Computed values

When TaNbVO6 (space group P-31c) is calculated with HSE06, the calculated min. direct gap is 1.55 eV and the calculated band-gap energy (incl. SOC) is 1.47 eV.

In experiments on Ag2Nb4O11 (R3c), the smallest direct gap is 3.3 eV (powder, UV-visible diffuse reflectance) and the band gap is 3.1 eV. We ran HSE06 on monoclinic Ag<sub>2</sub>Nb<sub>4</sub>O<sub>11</sub> (space group Cc) and found that its calculated min. direct gap is 3.66 eV and its calculated band-gap energy (incl. SOC) is 3.58 eV.

When TlBiMnBr6 (space group P-31c) is calculated with HSE06, the calculated min. direct gap is 3.67 eV and the calculated band-gap energy (incl. SOC) is 2.67 eV.

We ran r2SCAN on tetragonal LiAcPH (space group P4/nmm) and found that its calculated min. direct gap is 1.09 eV and its calculated band-gap energy (incl. SOC) is 1.03 eV.

When triclinic C<sub>12</sub>H<sub>10</sub>N<sub>2</sub>S<sub>2</sub>Sn (space group P-1) is calculated with r²SCAN+rVV10, the calculated min. direct gap is 2.15 eV and the calculated band-gap energy (incl. SOC) is 2.08 eV.

We ran HSE06 on monoclinic LiTlAgCl3 (space group P21/m) and found that its calculated min. direct gap is 4.19 eV, its calculated band-gap energy (incl. SOC) is 3.97 eV and its calculated lowest direct bandgap including spin-orbit interaction is 4.11 eV.

We ran HSE06 on cubic Ra<sub>2</sub>MgPoO<sub>6</sub> (space group Fm-3m) and found that its calculated min. direct gap is 1.79 eV, its calculated band-gap energy (incl. SOC) is 1.83 eV and its calculated lowest direct bandgap including spin-orbit interaction is 1.83 eV.

When LaCeO2S (space group P3m1) is calculated with HSE06, the calculated min. direct gap is 2.75 eV.